Formula	Space group	Theory	Net magnetic moment [μB/atom]	experiment
SrCd4	Imma	DFT-r2SCAN	0.00	-
CaZr3As4	Pm-3m	DFT-r2SCAN	0.00	-
Ca3Cu2N3	I4/mmm	DFT-PBE	0.00	-
Lu2CuAuSe4	P3m1	DFT-HSE06	0.00	-
CaMgZr2N4	R-3m	DFT-r2SCAN	0.00	-
RbHg(NO2)3	R3	DFT-r2SCAN	0.00	-
Li3HSe	P63/mmc	r²SCAN+rVV10	0.00	-
Sr2Hg2U3O12	C2/m	DFT-r2SCAN	0.00	-
Ta6BeGe	Pm-3	DFT-r2SCAN	0.00	-
RhGeAs	Pmn21	DFT-HSE06	0.00	-
ThPCl	P4/nmm	DFT-r2SCAN	0.00	-
ZnAlSbSe	Pmm2	r²SCAN+rVV10	0.00	-
Th3Bi2Te	P4/mmm	r²SCAN+rVV10	0.09	-
YInSe2	R-3m	rev-vdW-DF2	0.00	-
GdRh3B2	P6/mmm	DFT-r2SCAN	1.21	saturation moment per atom = 1.283 μB
KBr4Cl	Cmcm	r²SCAN+rVV10	0.00	-
SrSn4As5	R-3m	DFT-r2SCAN	0.00	-
SrCuP	P4/nmm	DFT-r2SCAN	0.00	-
BaZnO2	Pnma	DFT-r2SCAN	0.00	-
ScSb	P63/mmc	DFT-r2SCAN	0.00	-
InTeCl	P3m1	HSE06+D3	0.00	-
SrZnVO4(OH)	P212121	r²SCAN+rVV10	0.00	-
Ca3AsN	Pm-3m	DFT-r2SCAN	0.00	-
NO2Cl	P21	optB86b-vdW	0.00	-
Y3Ge3Br2	C2/m	r²SCAN+rVV10	0.00	-
ordered Cs0.5Rb0.5PdTe2	P2/c	r²SCAN+rVV10	0.00	-
Li6BeSi2	P-6m2	DFT-r2SCAN	0.00	-
SnAsBr	P21/m	r²SCAN+rVV10	0.00	-
ordered Sc0.5Al0.5NbN2	P-3m1	r²SCAN+rVV10	0.00	-
CsK3HgS2	P3m1	DFT-r2SCAN	0.00	-
MgSc2S4	P-3m1	DFT-r2SCAN	0.00	-
Cu2ZnSiO4	C222	DFT-HSE06	0.00	-